formula & functional & calculated smallest direct gap [eV] & experimental value \\
\hline
hexagonal delafossite ScCuO$_2$ & TM & 2.307 & ScCuO2 (3-layer polytype, R-3m): optical gap 3.88 eV (powder, UV-vis absorption spectra) \\